First-principles data

r²SCAN+rVV10 predicts that V$_{2}$B$_{3}$ in Cmcm has an E$_{form}$ of -0.86 eV per atom. When V2B3 (Cmcm) is measured, the formation enthalpy is -345.18 kJ/mol (298 K).

DFT (r2SCAN) gives Na2PtH2F8 in C2/m an E$_{form}$ of -2.11 eV per atom.

DFT (r2SCAN) gives R-phase Al$_{30}$Mg$_{23}$ an E$_{form}$ of -0.01 eV per atom.

DFT (r2SCAN) predicts that Pd$_{72}$LiSi$_{23}$ in P1 has an E$_{form}$ of -0.59 eV per atom.

HSE06+D3 predicts that K$_{2}$GeSe$_{3}$ in P$\bar{1}$ has an E$_{form}$ of -1.00 eV per atom.

r²SCAN+rVV10 predicts that Bi$_{2}$Tl$_{3}$Rb$_{3}$ in Cmcm has an E$_{form}$ of -0.33 eV per atom.

DFT (r2SCAN) predicts that L12 Pd$_{3}$Y has an E$_{form}$ of -0.88 eV per atom. In experiments on Pd3Y (Pm-3m), the formation enthalpy is -316 kJ/mol, or -0.8188 eV/atom (direct synthesis calorimetry).

DFT (r2SCAN) predicts that Ga$_{3}$InO$_{6}$ in P$\bar{1}$ has an E$_{form}$ of -2.02 eV per atom.

hybrid DFT (HSE06) gives strontium gallium tantalate in P4/mbm an E$_{form}$ of -2.83 eV per atom.

r²SCAN+rVV10 predicts that AlHf$_{2}$Si$_{2}$ in Immm has an E$_{form}$ of -0.69 eV per atom.

DFT (r2SCAN) gives L12 Co$_{3}$Ta in Pm$\bar{3}$m an E$_{form}$ of -0.08 eV per atom.

hybrid DFT (HSE06) gives CaFeSi2O6 in C2/c an E$_{form}$ of -2.76 eV per atom. Measurements on it find a formation enthalpy of -2845.4 kJ/mol (hedenbergite, 298 K).

DFT (r2SCAN) gives Hg$_{3}$LaCa$_{2}$ in Cmmm an E$_{form}$ of -0.61 eV per atom.

DFT (r2SCAN) gives FeSi-type AlPd an E$_{form}$ of -0.93 eV per atom. When AlPd (phase not stated) is measured, the formation enthalpy is -180 kJ/mol.

DFT-PBEsol predicts that fcc lead has an E$_{form}$ of 0.00 eV per atom.

DFT (r2SCAN) gives BeBa$_{2}$N$_{2}$ in I4/mmm an E$_{form}$ of -0.86 eV per atom.

DFT (r2SCAN) predicts that NbCr$_{2}$O$_{6}$ in P4$_{2}$/mnm has an E$_{form}$ of -2.52 eV per atom.

DFT (r2SCAN) gives Hf$_{27}$BC$_{26}$ in Fm$\bar{3}$m (no spin) an E$_{form}$ of -1.06 eV per atom.

DFT-PBEsol predicts that Al$_{3}$Co$_{3}$Si$_{4}$ in Im$\bar{3}$m has an E$_{form}$ of -0.53 eV per atom.

r²SCAN+rVV10 gives Y$_{5}$Ge$_{2}$Sb$_{2}$ in Cmce an E$_{form}$ of -1.17 eV per atom.

r²SCAN+rVV10 gives Sn3Bi2Sb6 in R-3m an E$_{form}$ of 0.01 eV per atom.

DFT (r2SCAN) gives Al$_{4}$Ir$_{2}$Mn in R$\bar{3}$m an E$_{form}$ of -0.85 eV per atom.

rev-vdW-DF2 predicts that TaBSe in R-3m has an E$_{form}$ of -0.80 eV per atom.

r²SCAN+U gives Sr16BiSc7W8O48 in P-1 an E$_{form}$ of -3.08 eV per atom.